Simulation summary

At the r²SCAN level, orthorhombic Sc4Se2S (space group Cmmm, orthorhombic) shows an average net Bader charge per Sc atom of 1.34 e, an average net Bader charge per Se atom of -1.79 e and an average net Bader charge per S atom of -1.76 e.

According to r²SCAN, orthorhombic Zn6Mg6Y (space group Immm, orthorhombic) has a hyperbolic spectral bandwidth Δ(ħω) of 0.00 eV and a mean interband ε″ (800–2500 nm) of 59.

At the r²SCAN level, orthorhombic CoMnNb (space group Imma, orthorhombic) shows a mean Bader atomic volume of niobium of 14.6 Å3, a mean Bader atomic volume of manganese of 12.2 Å3 and a mean Bader atomic volume of cobalt of 13.3 Å3.

According to r²SCAN+U, monoclinic NbUBa2O6 (space group C2/m, monoclinic) has a U-projected spin moment magnitude from a calculation with spin-orbit coupling of 1.60 μ_B, a Nb-projected spin moment magnitude from a calculation with spin-orbit coupling of 0.42 μ_B and a spin contribution to the total magnetic moment with SOC of 2.89 μB per formula unit.

According to r²SCAN, orthorhombic Ga4InZn2 (space group Immm, orthorhombic) has a volume of 18 A^3/atom.

At the r²SCAN+rVV10 level, orthorhombic Sn3PbTe4 (space group Cmmm, orthorhombic) shows a ratio of bulk modulus to shear modulus of 1.49, a P-wave velocity VP of 3.55 km/s, a transverse sound velocity of 2.11 km/s, an average acoustic velocity of 2.34 km/s, a ΘD of 218 K and a minimum lattice thermal conductivity of 0.43 W/mK.

According to r²SCAN, cubic ReLuRa2O6 (space group Fm-3m, cubic) has a plasma energy of 1.33 eV, a Fermi velocity vF (rms) of 1.39 ×10⁵ m/s and a resistivity–mean free path product (ρλ) of 52.0 ×10⁻¹⁶ Ω m².

At the r²SCAN level, KCN (space group R3m) shows a principal EFG component Vzz at the K site of -1.62 ×10²¹ V/m², an asymmetry parameter η of the K EFG tensor of 0.00, a size of the K NMR quadrupolar coupling CQ of 2.36 MHz, a highest ν_NQR(K) of 1.18 MHz, a principal EFG component Vzz at the C site of -7.93 ×10²¹ V/m² and an asymmetry parameter η of the C EFG tensor of 0.00.

At the r²SCAN+U+rVV10 level, Cu3BrCl3 (space group P63/m) shows a magnetic moment on the copper atom of 0.06 μ_B.

According to r²SCAN, tetragonal AlMnLaGe2 (space group I-4m2, tetragonal) has a magnetic moment of 0.0 μ_B/atom.

At the r²SCAN level, Zr5RhZn4 (space group P4/mmm) shows a principal EFG component Vzz at the Rh site of -6.25 ×10²¹ V/m² and an asymmetry parameter η of the Rh EFG tensor of 0.00.

At the r²SCAN level, tetragonal ReTi2B2 (space group P4/mbm, tetragonal) shows a shear modulus G of 203 GPa, a Young modulus of 485 GPa, a Poisson's coefficient ν of 0.19, a calculated density of 9.06 g/cm³, a bulk modulus under hydrostatic loading of 262 GPa and a universal elastic anisotropy (AU) of 0.05.

At the GW (G₀W₀@r²SCAN) level, BiSb3Te6 (space group R-3m) shows a calculated Eg^dir of 0.56 eV, a QP renormalization factor Z_VBM of 0.75 and a renormalisation factor Z at the conduction-band minimum of 0.76. When BiSb3Te6 (alloy, R-3m) is measured, the band gap is 0.17 eV (FTIR absorption edge).

According to r²SCAN+rVV10, orthorhombic Co2Y5Te2 (space group Cmcm, orthorhombic) has a single-crystal elastic constant C44 of 42.3 GPa, a single-crystal elastic constant C55 of 32.3 GPa and a single-crystal elastic constant C66 of 43.7 GPa.

According to r²SCAN, hexagonal Sn2ZnAuCa2 (space group P-6m2, hexagonal) has a real permittivity ε′ at 633 nm of 9.1 and an imaginary permittivity ε″ at 633 nm of 14.

According to r²SCAN shifted to the HSE06 gap+SOC, Na3BiSc2Se6 (space group C2/m) has an absorption threshold for vertical transitions at α = 1 μm⁻¹ of 2.81 eV, a calculated optical absorption onset relative to Eg of 0.10 eV, an absorption threshold for vertical transitions at α = 10 μm⁻¹ of 2.81 eV, a coefficient of direct absorption for 589 nm light of 0.00 per μm and an ideal solar cell efficiency for a 0.5 μm thick absorber with direct absorption only of 6.7 %.